Simulation summary

formula  symmetry  case  method  remark  result  measured
orthorhombic LiTlSSe  I2_12_12_1, orthorhombic  Zn_Li defect, 25% Zn  rSCAN  -  calculated widest DOS gap near the Fermi level EF 0.727 eV; calculated ε(lowest unoccupied) − ε(highest occupied) 0.000 eV  -
orthorhombic SrSnO3  Imma, orthorhombic  S_O defect (3-fold site), 16.7% S  DFT-HSE06  -  calculated widest DOS gap near the Fermi level EF 2.177 eV; calculated ε(lowest unoccupied) − ε(highest occupied) 2.177 eV  undoped SrSnO3 (Pnma): band gap = 4.1 eV
orthorhombic InGa2As3  Pmm2, orthorhombic  -  PBE0  -  calculated widest DOS gap near the Fermi level EF 1.491 eV; calculated ε(lowest unoccupied) − ε(highest occupied) 1.491 eV  -
antifluorite Mg2C  -  Mn_Mg defect, 1 in 32  DFT (LDA)  -  calculated widest DOS gap near the Fermi level EF 0.288 eV; calculated ε(lowest unoccupied) − ε(highest occupied) 0.288 eV  -
rhombohedral KB2SbO6  R-3, rhombohedral  O_i× defect, 40-atom cell  r2SCANh  -  calculated widest DOS gap near the Fermi level EF 5.051 eV; calculated ε(lowest unoccupied) − ε(highest occupied) 5.051 eV  -
monoclinic Ga2SeTe2  Cc, monoclinic  P_Se defect, 1 in 6  DFT-HSE06  -  calculated widest DOS gap near the Fermi level EF 1.110 eV; calculated ε(lowest unoccupied) − ε(highest occupied) 1.110 eV; net spin magnetic moment per cell 1 Bohr magnetons; largest single-site spin moment (m_max) 0.458 Bohr magnetons  undoped Ga2SeTe2 (defect zincblende with ordered vacancy planes, F-43m): band gap = 1.22 eV (optical transmission and reflectance)
monoclinic Zn3AsCl3  Pm, monoclinic  Ge_As defect, 1 in 4  DFT-PBEsol  doubtful  calculated widest DOS gap near the Fermi level EF 0.594 eV  -
rhombohedral Lu2Te3  R-3, rhombohedral  -  r2SCAN+rVV10  -  calculated widest DOS gap near the Fermi level EF 1.240 eV; calculated ε(lowest unoccupied) − ε(highest occupied) 1.240 eV  -
rhombohedral ZnTe  R-3m, rhombohedral  V_Te× defect, 28-atom cell  rVV10  -  calculated widest DOS gap near the Fermi level EF 0.731 eV; calculated ε(lowest unoccupied) − ε(highest occupied) 0.731 eV  undoped ZnTe (phase not stated): band gap = 2.25 eV (direct, mainly room-temperature values)
rhombohedral MgIn2GeO6  R3, rhombohedral  P_O defect (site 2 of 2), 1 in 24  DFT-HSE06  -  calculated widest DOS gap near the Fermi level EF 1.652 eV; calculated ε(lowest unoccupied) − ε(highest occupied) 1.652 eV; net spin magnetic moment per cell 1 Bohr magnetons; largest single-site spin moment (m_max) 0.400 Bohr magnetons  -
LaTaO4  Cmc21  Ce substituting for Ta, 1 in 4  DFT-PBEsol  -  calculated widest DOS gap near the Fermi level EF 1.800 eV; calculated ε(lowest unoccupied) − ε(highest occupied) 0.407 eV  -
trigonal Ba5Ta4O15  P-3m1, trigonal  Si_O defect (site 3 of 3), 1 in 15  PBEsol0  doubtful  calculated widest DOS gap near the Fermi level EF 1.174 eV; net spin magnetic moment per cell 0.222 Bohr magnetons; largest single-site spin moment (m_max) 0.053 Bohr magnetons  undoped Ba5Ta4O15 (P-3m1): band gap = 3.98 eV (powder, UV-vis diffuse reflectance)
rhombohedral BaZrO3  R-3c, rhombohedral  -  r2SCAN+rVV10  -  calculated widest DOS gap near the Fermi level EF 3.765 eV; calculated ε(lowest unoccupied) − ε(highest occupied) 3.765 eV  BaZrO3 (cubic perovskite, Pm-3m): band gap = 5.3 eV
GaAl5As6  C222  B substituting for Al (site 1 of 3), 1 in 10  evGW0@r2SCAN  -  calculated widest DOS gap near the Fermi level EF 1.680 eV; calculated ε(lowest unoccupied) − ε(highest occupied) 1.680 eV  -
α-Ga2O3  R-3c, rhombohedral  Cu_Ga defect, 1 in 16  DFT-PBEsol  -  calculated widest DOS gap near the Fermi level EF 1.423 eV; calculated ε(lowest unoccupied) − ε(highest occupied) 0.809 eV  undoped Ga2O3 (α, corundum, R-3c): band gap = 5.1 eV
monoclinic Hf3N2O3  Cm, monoclinic  P_N defect (site 1 of 4), 1 in 8  DSH  -  calculated widest DOS gap near the Fermi level EF 3.895 eV; calculated ε(lowest unoccupied) − ε(highest occupied) 3.895 eV  -
K3Nb2BiO9  P-3m1  -  revTPSS  -  calculated widest DOS gap near the Fermi level EF 1.445 eV; calculated ε(lowest unoccupied) − ε(highest occupied) 1.445 eV  -
Cs2CuAuI6  I4/mmm  neutral Cs interstitial, 30-atom cell  AM05  -  calculated widest DOS gap near the Fermi level EF 1.442 eV; calculated ε(lowest unoccupied) − ε(highest occupied) 0.000 eV  -
Rb6AlSb3  P21/m  -  HISS  -  calculated widest DOS gap near the Fermi level EF 1.064 eV; calculated ε(lowest unoccupied) − ε(highest occupied) 1.064 eV  -
trigonal Na2BaMgP2O8  P-3, trigonal  -  mBEEF  -  calculated widest DOS gap near the Fermi level EF 6.189 eV; calculated ε(lowest unoccupied) − ε(highest occupied) 6.189 eV  -
monoclinic ZrGeO4  C2/c, monoclinic  Mn_Zr defect, 1 in 4  DD-RSH-CAM  -  calculated widest DOS gap near the Fermi level EF 2.782 eV; calculated ε(lowest unoccupied) − ε(highest occupied) 2.782 eV; net spin magnetic moment per cell 3 Bohr magnetons; largest single-site spin moment (m_max) 3.599 Bohr magnetons  -
monoclinic In7NP6  Cm, monoclinic  -  HISS  -  calculated widest DOS gap near the Fermi level EF 0.882 eV; calculated ε(lowest unoccupied) − ε(highest occupied) 0.882 eV  -
KMnF2Cl2  C2/m  -  vdW-DF-C09  not the ground state  calculated widest DOS gap near the Fermi level EF 0.849 eV; calculated ε(lowest unoccupied) − ε(highest occupied) 0.849 eV  -
cubic CuBC4N4  P-43m, cubic  P_N defect, 1 in 16  r2SCAN0  -  calculated widest DOS gap near the Fermi level EF 4.969 eV; calculated ε(lowest unoccupied) − ε(highest occupied) 4.969 eV  -